LaNbO4 (I41/a), (001) surface, 8.6 Å film
functional: PBE0@PBE
VBM depth below vacuum: 8.41 eV

HgZnSeTe (P3m1, No. 156), (112̄0) surface, thickness t = 6.5 Å
functional: PBEsol
VBM depth below vacuum: 5.52 eV

Ga₂NP (P3m1, No. 156), (112̄0) surface, thickness t = 5.3 Å
functional: optB88-vdW
VBM depth below vacuum: 5.66 eV

MgO, (10-10) film, about 12 Å thick, with Zn for the outermost Mg
functional: PBEsol
VBM depth below vacuum: 5.84 eV

HfTiO4 (P21/m), (010) surface, 7.3 Å film
functional: PBE
remark: doubtful: the cells may differ in a second way, such as a distortion that only some of them made, so their differences needn't come from the stated change
VBM depth below vacuum: 7.36 eV

3R-MoS₂, 2D sheet, 3-layer
functional: PBE+D3(BJ)
remark: doubtful
VBM depth below vacuum: 5.32 eV
experiment: MoS2 (2H monolayer, P63/mmc): ionisation energy = 6.02 eV (monolayer, UPS)

orthorhombic tridymite (SiO₂) (C222₁, No. 20), (110) surface, thickness t = 13.1 Å
functional: HSE06@PBE
VBM depth below vacuum: 7.76 eV
experiment: SiO2 (amorphous): ionisation energy = 9.4 eV

GaNbO₄ (C2/m, No. 12), (100) surface, thickness t = 17.9 Å
functional: PBEsol
VBM depth below vacuum: 7.72 eV

Pb₂SnS₃ (P2₁/m, No. 11), (010) surface, thickness t = 8.4 Å
functional: TPSS
VBM depth below vacuum: 4.62 eV

SnSb₂Te₄ (R3̄m, No. 166), 2D sheet, 2-layer
functional: LDA
VBM depth below vacuum: 4.80 eV

ordered Sc₀.₅Al₀.₅N (P3m1, No. 156), (112̄0) surface, thickness t = 10.0 Å
functional: PBE
VBM depth below vacuum: 4.26 eV

HgS, (110) film, about 12 Å thick, with Se for the outermost S
functional: WC
VBM depth below vacuum: 5.26 eV

Li₃Zn₂SbO₆ (C2/m, No. 12), (010) surface, thickness t = 4.6 Å
functional: PBE0@PBE
VBM depth below vacuum: 7.25 eV

Cd2SSe (P3m1), (11-20) surface, 8.6 Å film
functional: PBEsol+D3(BJ)
VBM depth below vacuum: 6.01 eV

beta-Ge₃N₄, (0001) surface, thickness t = 7.8 Å
functional: PBE+D3
VBM depth below vacuum: 5.73 eV

In₂O₃ (C2/m, No. 12), (100) surface, thickness t = 17.4 Å
functional: PBEsol
VBM depth below vacuum: 6.43 eV
experiment: In2O3 (Ia-3): ionisation energy = 8.15 eV

PbBr2 (Cmce), sheet, 4 layers
functional: rev-vdW-DF2
VBM depth below vacuum: 7.00 eV

AgTaS₃ (Cmcm, No. 63), (110) surface, thickness t = 6.5 Å
functional: PBEsol
VBM depth below vacuum: 5.43 eV

WSSe (R3m), sheet, 2 layers
functional: r²SCAN
remark: doubtful
VBM depth below vacuum: 5.81 eV

CdZnO2 (R3m), (11-20) surface, 5.1 Å film
functional: PBE+D3(BJ)
VBM depth below vacuum: 5.75 eV

tetragonal AgGaS₂, (110) surface, thickness t = 4.1 Å
functional: HSE06@PBE
VBM depth below vacuum: 7.15 eV

PbO (Pmn21), sheet, 1 layer
functional: HSE06@PBE
VBM depth below vacuum: 5.43 eV

ordered Hf₀.₅Zr₀.₅Se₂ (P2₁/m, No. 11), 2D sheet, thickness 1 layer
functional: PBE+D3(BJ)
VBM depth below vacuum: 5.48 eV

orthorhombic LiGaS₂, (010) surface, thickness t = 7.9 Å
functional: LDA
VBM depth below vacuum: 6.54 eV

MgTe (P6₃mc, No. 186), (101̄0) surface, thickness t = 7.9 Å
functional: PBE+D3
VBM depth below vacuum: 5.77 eV

HfZrSeS₅ (Pm, No. 6), 2D sheet, thickness 1 layer
functional: PBE+D3(BJ)
remark: doubtful
VBM depth below vacuum: 5.63 eV

CaCd₂Sb₂ (P3̄m1, No. 164), (101̄1) surface, thickness t = 10.6 Å
functional: PBE+D3(BJ)
VBM depth below vacuum: 4.27 eV

InS (P6₃/mmc, No. 194), 2D sheet, thickness 1 layer
functional: PBE+D3(BJ)
VBM depth below vacuum: 6.42 eV

InGaNAs (R3m, No. 160), (112̄0) surface, thickness t = 3.6 Å
functional: LDA
VBM depth below vacuum: 5.44 eV

ordered Si₀.₅Ge₀.₅ (C2/c, No. 15), (100) surface, 9.6 Å film with H-terminated surfaces
functional: PBEsol
VBM depth below vacuum: 4.60 eV

cadmoselite (CdSe), (101̄0) surface, thickness t = 11.2 Å
functional: PBE+D3(BJ)
VBM depth below vacuum: 5.73 eV
experiment: CdSe (P63mc): ionisation energy = 6.65 eV

YAlO₃ (R3̄c, No. 167), (112̄0) surface, thickness t = 10.6 Å
functional: PBE
VBM depth below vacuum: 6.45 eV